Within HSE06@PBE, pyrite-type RuS2 in Pa-3 is found to have a calculated smallest direct gap of 1.999 eV. Experimentally, it has a smallest direct gap of 1.85 eV.

Within rSCAN, the lead cadmium selenide PbCdSe₂ in P3m1, #156 is found to have a calculated smallest direct gap of 1.822 eV.

Within HSE06@PBE, Hf2SnSiO8 in I-4m2 (+3% biaxial strain in the (001) plane, other dimensions held) is found to have a calculated smallest direct gap of 4.784 eV.

Within GW (G₀W₀@PBE), fluorite-type lead(II) fluoride is found to have a calculated smallest direct gap of 6.647 eV. In the lab, PbF2 (Fm-3m) shows a band gap of 5.84 eV (298 K, reflectance).

Rb₂KAsF₆ in Fm-3m, #225 (+2.25% shear strain between [001] and [110]) was studied in HSE06@PBE, where its calculated smallest direct gap equals 5.964 eV.

the tin carbide SnC₃ in P-4m2, #115 was studied in PBE0@PBE, where its calculated smallest direct gap equals 2.167 eV.

Within GW (G₀W₀@PBEsol), the magnesium zinc oxide MgZnO₂ in R3m, #160 (+1% biaxial strain in the (0001) plane) is found to have a calculated smallest direct gap of 3.197 eV. When MgZnO2 (alloy, P63mc) is measured, the band gap is 4.5 eV (film).

the tin tungsten oxide SnWO₅ in I4mm, #107 was studied in rSCAN, where its calculated smallest direct gap equals 2.661 eV.

the yttrium tantalum niobium oxide Y₂TaNbO₈ in C2, #5 was studied in r2SCAN, where its calculated smallest direct gap equals 4.426 eV.

SiO2 in P6222 was studied in PBE, where its calculated smallest direct gap equals 5.727 eV. Experiment gives SiO2 (P42/mnm) an optical gap of 8.75 eV (single crystal, 290 K, optical absorption threshold).

Within PBE0, LiBr (lithium bromide) in F-43m, #216 is found to have a calculated smallest direct gap of 6.981 eV. Measurements on LiBr (Fm-3m) find a band gap of 7.6 eV.

Within RPBE, the strontium hafnium tin oxide Sr₂HfSnO₆ in P4/mmm, #123 (started as P4/mmm) is found to have a calculated smallest direct gap of 3.228 eV.

SrAl2HfO6 in R32 (at 12 GPa) was studied in GLLB-SC, where its calculated smallest direct gap equals 6.712 eV.

Li7NbO6 in R3 (-2% biaxial strain in the (0001) plane) was studied in HSE06@PBE, where its calculated smallest direct gap equals 6.146 eV.

Cs₂Sn₂Cl₃Br₃ in P-4m2, #115 was studied in rSCAN, where its calculated smallest direct gap equals 1.017 eV. When CsSnCl1.5Br1.5 (alloy, Pm-3m) is measured, the band gap is 2.26 eV (diffuse reflectance).

Within WC, the sodium tin nitride NaSnN in P6₃mc, #186 (-3% uniaxial strain along [0001]) is found to have a calculated smallest direct gap of 1.375 eV.

Within r2SCAN, WMoO6 in Imma (+1.5% biaxial strain in the (001) plane) is found to have a calculated smallest direct gap of 0.458 eV.

Al2NP in P3m1 (at 15 GPa) was studied in PBE0, where its calculated smallest direct gap equals 1.110 eV.

Within PBEsol, calcite calcium carbonate (at 2 GPa) is found to have a calculated smallest direct gap of 5.112 eV.

YAl2N3 in P21/m was studied in HSE06, where its calculated smallest direct gap equals 2.635 eV.

SbI₃ (antimony triiodide) in R-3, #148 (on the lattice of AsI3) was studied in PBEsol+D3(BJ), where its calculated smallest direct gap equals 2.016 eV. In the lab, unstrained SbI3 (R-3) shows a band gap of 2.3 eV.

Within WC, WMoS₂Se₂ in P3m1, #156 is found to have a calculated smallest direct gap of 1.173 eV. In the lab, WMoS2Se2 (alloy, P63/mmc) shows an optical gap of 1.74 eV (nanostructure, UV-Vis absorbance).

Within PBEsol, the scandium indium aluminum nitride ScInAlN₃ in P3m1, #156 (-1% biaxial strain in the (0001) plane) is found to have a calculated smallest direct gap of 2.091 eV.

Within r2SCAN0, Li2VNbO6 in Amm2 (on the lattice of Li2TaNbO6) is found to have a calculated smallest direct gap of 4.878 eV.

Within PBEsol, the yttrium scandium aluminum oxide Y₂ScAlO₆ in P4/mmm, #123 (at 10 GPa) is found to have a calculated smallest direct gap of 2.623 eV.

Within HSE06, Cu2Al2Se3Te in C2 is found to have a calculated smallest direct gap of 1.959 eV.

Within RPBE, Sr2HfZrO6 in P4/mcc (+0.75% biaxial strain in the (001) plane) is found to have a calculated smallest direct gap of 3.900 eV.

GeSi₂ in P-3m1, #164 (+2% biaxial strain in the (0001) plane) was studied in GFN1-xTB (tight binding), where its calculated smallest direct gap equals 1.090 eV.

4H-silicon carbide (+3% uniaxial strain along [0001], other dimensions held) was studied in GW (G₀W₀@PBE), where its calculated smallest direct gap equals 4.141 eV. When unstrained SiC (3C, F-43m) is measured, the smallest direct gap is 5.8 eV (X5v-X1c critical point transition, assigned with band calculation, reflectivity).

PbPtHfO4 in I4mm was studied in HSE06, where its calculated smallest direct gap equals 1.900 eV.

the yttrium scandium indium nitride YScIn₂N₄ in P2/m, #10 (+1% uniaxial strain along [100]) was studied in GW (G₀W₀@PBE), where its calculated smallest direct gap equals 2.947 eV.

Within HSEsol, SrTiO₃ (STO) in R3m, #160 is found to have a calculated smallest direct gap of 3.761 eV. Measurements on SrTiO3 (Pm-3m) find a smallest direct gap of 3.74 eV (photoelectrolysis quantum efficiency).